{"compound": "Cu₃TaSe₃Te", "space_group": "No. 160", "method": "HSE", "calculated band gap Eg [eV]": 2.2}
{"compound": "Ti2RuNiAl2", "space_group": "P-6m2", "method": "PET-OMat-S (machine-learned potential)", "enthalpy of formation [eV atom⁻¹]": -0.5}
{"compound": "Rb₂Pt", "space_group": "No. 225", "method": "TPSS", "remark": "doubtful", "direction-averaged hole mass mh (harmonic mean) [mₑ]": 6.943}
{"compound": "Mg₂ZrCu", "space_group": "No. 139", "method": "r2SCAN+SOC", "enthalpy of formation [eV atom⁻¹]": -0.1}
{"compound": "SnSe (stannous selenide)", "space_group": "No. 156", "system": "constrained to the GeSe lattice", "method": "HSE", "electronic density of states near the Fermi level (within about 0.2 eV) [states/eV per atom]": 0.085}
{"compound": "CuAl2PSe2", "space_group": "I-4m2", "method": "PET-OMat-S (machine-learned potential)", "bulk modulus B [GPa]": 70}
{"compound": "ZnAl4As4S", "space_group": "R3m", "system": "+2.4% biaxial strain in the (0001) plane", "method": "r²SCAN", "energy difference ΔE with respect to the unstrained lattice [meV/atom]": 12.77, "average of the two in-plane principal stresses (tension taken as positive) [GPa]": 3.686}
{"compound": "SrSb₂SnO₆", "space_group": "No. 146", "method": "GGA-PBEsol", "V/N [Å³/atom]": 17}
{"compound": "TiRh₅", "space_group": "No. 65", "system": "at 10 GPa", "method": "WC", "electronic density of states near the Fermi level (within about 0.2 eV) [states/eV per atom]": 1.037}
{"compound": "CuAlSe₂ (copper aluminum selenide)", "space_group": "No. 156", "method": "rev-vdW-DF2", "V/N [Å³/atom]": 23, "experiment": "CuAlSe2 (I-42d): volume 21.54 Å³/atom (diffraction)"}
{"compound": "Au₂ZnSiS₂Se₂", "space_group": "No. 5", "method": "GGA-PBEsol", "enthalpy of formation [eV atom⁻¹]": -0.3}
{"compound": "MnCuPt₈", "space_group": "No. 83", "method": "LAK", "remark": "not the ground state", "magnetization M [μ_B/atom]": 0.7}
{"compound": "HfZrSi2As2", "space_group": "P4mm", "method": "r²SCAN", "enthalpy of formation [eV atom⁻¹]": -0.8}
{"compound": "CuAgAl2C2O2Cl8", "space_group": "P1", "system": "+1.5% uniaxial strain along [010], other dimensions held", "method": "HSE06+BSE", "binding energy E_bind of the lowest momentum-direct exciton [eV]": 3.102, "energy of the first bright exciton [eV]": 3.606}
{"compound": "Mg₄Cd₂TeSe₅", "space_group": "No. 1", "system": "[001] axis strained uniaxially by -1%", "method": "MACE-MPA-0 (machine-learned potential)", "energy difference ΔE with respect to the unstrained lattice [meV/atom]": 0.401, "stress along the uniaxial loading direction (positive for tension) [GPa]": -0.435}
{"compound": "RbMgZnBO3Br2", "space_group": "R3", "method": "GGA-PBEsol", "wavenumber of the lowest-lying optical phonon at the Brillouin zone centre (negative if imaginary) [cm^-1]": 33.25, "ε∞ (isotropic average)": 2.557, "static refractive index n(0) averaged over directions": 1.599, "birefringence Δn (ne − no)": 0.016}
{"compound": "2H-vanadium(IV) sulfide", "method": "r2SCAN+rVV10", "V/N [Å³/atom]": 18}
{"compound": "Cs₂SeI₄", "space_group": "No. 139", "system": "biaxial ε∥ = -2.4%, (001) plane", "method": "optB88-vdW", "remark": "without LO-TO splitting", "highest-frequency Γ mode without LO–TO splitting [cm^-1]": 147}
{"compound": "MgZr₃N", "space_group": "No. 47", "system": "under uniaxial strain of -3.6% in the [100] direction, other dimensions fixed", "method": "MN15-L", "calculated band gap Eg [eV]": 0.0}
{"compound": "GaAl2Sb3", "space_group": "P3m1", "method": "PET-OMAD-S (machine-learned potential)", "c44 [GPa]": 24.23, "νH": 0.257, "empirically predicted hardness HV [GPa]": 4.196, "longitudinal wave speed cL in a polycrystal [km s⁻¹]": 4.262, "transverse acoustic velocity vT in polycrystalline form [km s⁻¹]": 2.437, "elastic-constant Debye temperature TD [K]": 262.6}
{"compound": "Ni₃Sb", "space_group": "No. 221", "method": "HISS", "electronic density of states near the Fermi level (within about 0.2 eV) [states/eV per atom]": 0.569, "average band velocity magnitude at EF [10⁵ m/s]": 4.700}
{"compound": "Sr₃PBr₃", "space_group": "No. 221", "method": "r2SCAN+D3(BJ)-ATM", "εs": 10}
{"compound": "SeS₂ (selenium disulphide)", "space_group": "No. 5", "system": "[010] axis strained uniaxially by +1.5%", "method": "HSE06+D3(BJ)", "calculated band gap Eg [eV]": 2.4}
{"compound": "Pd₂Au₃In₃", "space_group": "No. 189", "method": "GGA-PBEsol", "electronic density of states near the Fermi level (within about 0.2 eV) [states/eV per atom]": 0.228, "VRH shear modulus G [GPa]": 43.54, "aggregate Young's modulus Y (VRH) [GPa]": 117.3, "c11 [GPa]": 206.4, "c12 [GPa]": 117.3, "c13 [GPa]": 100.7}
{"compound": "Ti₂CuGe", "space_group": "No. 123", "system": "biaxial ε∥ = +1%, (001) plane", "method": "optB88-vdW", "remark": "without LO-TO splitting", "highest-frequency Γ mode without LO–TO splitting [cm^-1]": 296}
{"compound": "InGa₂Al₃As₆", "space_group": "No. 156", "method": "r2SCAN+D3(BJ)-ATM", "V/N [Å³/atom]": 23}
{"compound": "RbVOBr2Cl2", "space_group": "C2", "method": "WC", "remark": "doubtful: it includes the strain energy of another functional's geometry", "enthalpy of formation [eV atom⁻¹]": -1.5}
{"compound": "Mg₃Co₂Cu", "space_group": "No. 65", "method": "PET-OMat-S (machine-learned potential)", "bulk modulus B [GPa]": 84}
{"compound": "ordered HgSe₀.₇₅Te₀.₂₅", "space_group": "No. 156", "method": "r²SCAN", "V/N [Å³/atom]": 31}
{"compound": "In3Al2P2As3", "space_group": "R3m", "method": "PBE0-1/3", "calculated band gap Eg [eV]": 2.5}
{"compound": "ZrW₂SSe₅", "space_group": "No. 156", "method": "r2SCAN+rVV10", "theoretical density [g/cc]": 7.564, "⟨dNN⟩ [angstrom]": 2.563, "a [angstrom]": 3.484, "lattice parameter c [angstrom]": 18.50, "⟨dNN⟩ (W site, 6-fold coordination) [angstrom]": 2.562}
{"compound": "AgIn₂", "space_group": "No. 129", "method": "r2SCAN+SOC", "electronic density of states near the Fermi level (within about 0.2 eV) [states/eV per atom]": 0.336}